DFT results

When V substituting for W (site 1 of 2) in SrCaW2O8 (I-4) (1 in 4) is calculated with revTPSS, the total spin moment per cell is 1 μ_B and the maximum atom-resolved spin moment is 0.199 μ_B.

When Ni₂PAs (010) (C2/m) (thickness t = 8.7 Å) is calculated with DFT-PBEsol, the WF is 4.86 eV.

We ran DFT (LDA) on Sr₈H₈Br₇Cl (C2/m) (dopants close together) (remark: doubtful: it includes the strain energy of another functional's geometry) and found that its E(pair) − E(isolated defects) is -0.020 eV.

When rosiaite-type CaSb₂O₆ (112̄0) (thickness t = 5.3 Å) is calculated with DFT-PBEsol, the average nearest-neighbor distance ⟨d_NN⟩ is 1.963 Å, the film thickness t from the outermost nuclear positions is 4.568 Å and the separation of the closest pair of atoms is 1.858 Å.

When TaNb2Al9 (Immm) is calculated with DFT-PBEsol, the heat of formation is -0.39 eV per atom.

When a neutral platinum vacancy (V_Pt) in Sn₂PtS₃Se₃ (Cm) (36-atom cell, chemical potentials of the pure elements) is calculated with r2SCAN+rVV10, the formation energy is 5.28 eV.

When a neutral molybdenum vacancy (V_Mo) (site 1 of 2) in WMo₃C₄ (Pmm2) (32-atom cell, chemical potentials of the pure elements) is calculated with LAK (remark: doubtful: it includes the strain energy of another functional's geometry), the formation energy is 5.79 eV.

We ran MACE-MPA-0 (machine-learned potential) on RuNiSi₂ (001) (P2₁) (thickness t = 13.7 Å) and found that its surface energy per unit area is 1.60 J m-2.

We ran DFT (LDA) on a free-standing 2D crystal of bulk Janus 3R-MoSSe (number of layers: 3) (remark: doubtful) and found that its ionisation energy is 6.03 eV.

We ran DFT (LDA) on a free-standing 2D crystal of W₂Te₃S (Cm) (number of layers: 2) and found that its calculated E_g^dir is 1.033 eV.

When Cd₃HgTe₄ (P4̄3m) is calculated with PBE+D3, the θ_D^el is 144.1 K.

We ran DFT-PBE on FeSi-type OsSi (P213) and found that its unit cell dimension a is 4.793 Å, its crystal density is 13.17 g/cm³, its average nearest-neighbor distance ⟨d_NN⟩ is 2.387 Å and its separation of the closest pair of atoms is 2.387 Å. Measurements on it find a = 4.729 Å (diffraction) and a density of 13.71 g/cm³ (FeSi type).

When 2-MnP₄ (010) (P1̄) (thickness t = 21.4 Å) is calculated with DFT-PBEsol (remark: doubtful), the WF is 5.16 eV.

When LaYTa₂O₈ (P2) is calculated with MACE-MPA-0 (machine-learned potential), the heat of formation is -3.42 eV per atom.

When NbWAl10 (P312) is calculated with DFT-PBE, the unit cell dimension a is 4.953 Å and the lattice constant c is 8.973 Å.

When Al4P3Sb (R3m) is calculated with GFN1-xTB (tight binding), the volume is 22.4 A^3/atom.

We ran r2SCAN+D3(BJ)-ATM on a neutral Ga vacancy in Mg2GaVP4 (I-4) (32-atom cell, from the pure elements) (remark: doubtful: it includes the strain energy of another functional's geometry) and found that its formation energy is 3.20 eV.

We ran MS2 on AlGaPAs (010) (Pmc2₁) (thickness t = 13.6 Å) and found that its conduction band minimum below the vacuum level is 4.10 eV.

We ran DFT (LDA) on SiO₂ (100) (Pna2₁) (thickness t = 12.7 Å) and found that its conduction band minimum below the vacuum level is 4.93 eV. In experiments on SiO2 (amorphous), the electron affinity is 0.9 eV (300 K, approximate).

When nitrogen replacing germanium (N_Ge) in Si₄Ge₃C (P4̄3m) (site fraction 1/12) is calculated with DFT-PBEsol, the substitutional energy is 0.01 eV.

When the (110) surface of rock-salt SrTe (Fm-3m) (9.5 Å film) is calculated with HSE06+D3(BJ), the conduction band minimum below the vacuum level is 2.25 eV. When SrTe (Fm-3m) is measured, the electron affinity is 2.4 eV (temperature dependence of conductivity and thermionic emission).

We ran PBE0@PBE on thortveitite-type Cd₂As₂O₇ (110) (thickness t = 16.7 Å) and found that its calculated band gap is 4.17 eV.

We ran MACE-MPA-0 (machine-learned potential) on PdNiGeSi (010) (Pmn2₁) (thickness t = 11.5 Å) and found that its surface energy per unit area is 1.23 J m-2.

When HfVO₄ (Pc) is calculated with DFT-r2SCAN, the mean nearest-neighbour (NN) distance of hafnium for a coordination number of 7 is 2.126 Å.